Computed values

At the DFT-r2SCAN level, ScNi7 [Fm-3m] shows a states at the Fermi level of 1.14 per eV per atom. At the r2SCAN+rVV10 level, SrHgPaBr$_6$ [P$\bar{3}$1c, No. 163] shows a band centre from the valence band top (filled shells, Br 4p) of -3.43 eV. According to DFT-r2SCAN, CoRh$_4$Pt$_5$ [Pmmm, No. 47] has a plasma frequency of 4.26 eV, a rms Fermi velocity of 2.64 ×10⁵ m/s, a resistivity times mean free path of 8.27 ×10⁻¹⁶ Ω m², a lowest plasma frequency of 2.87 eV, a highest plasma frequency of 5.80 eV and a resistivity times mean free path along best axis of 4.85 ×10⁻¹⁶ Ω m². At the DFT-r2SCAN level, LiMgPS$_4$ [I$\bar{4}$, No. 82] shows a quadrupole coupling size (S) of 32.5 MHz and a highest NQR line (S) of 16.3 MHz. At the DFT-r2SCAN level, Mn4ZnSnC2 [P-6m2] shows a log moment slope with log volume of 0.92 and a hydrostatic bulk modulus of 107 GPa. According to DFT-r2SCAN, CsRb6KO [P1] has a plasma frequency of 2.56 eV, a rms Fermi velocity of 5.32 ×10⁵ m/s, a resistivity times mean free path of 40.8 ×10⁻¹⁶ Ω m², a lowest plasma frequency of 2.49 eV, a highest plasma frequency of 2.62 eV and a resistivity times mean free path along best axis of 39.3 ×10⁻¹⁶ Ω m². According to DFT-r2SCAN, F8 Ra2 Ru1 [C2/m, no. 12] has a magnetic moment of 0.00 μB per atom. At the DFT-r2SCAN level, Au2AgGe [P4/mmm] shows a states at Fermi level with spin-orbit coupling of 0.30 per eV per atom. At the r2SCAN+U level, CaNi(CO$_3$)$_2$ [R$\bar{3}$, No. 148] shows an energy above hull of 3 meV/atom and a density of 3.45 g/cm³. According to DFT-r2SCAN, YInAl [P$\bar{6}$m2, No. 187] has a states at the Fermi level per eV per atom of its element (Y 4d) of 0.65, a states at the Fermi level per eV per atom of its element (In 5s) of 0.021, a states at the Fermi level per eV per atom of its element (In 5p) of 0.18 and a states at the Fermi level per eV per atom of its element (Al 3p) of 0.20. At the r2SCAN+SOC level, SrY2O4 [Cmcm] shows a r2SCAN gap with the coupling of 3.67 eV. In the lab, SrY2O4 (Pnma) shows a band gap of 6.1 eV (vacuum-ultraviolet reflectance). At the r2SCAN+U level, PbCo$_2$(HPO$_3$)$_3$ [Cm, No. 8] shows a largest spin moment within a sphere of 2.64 μB.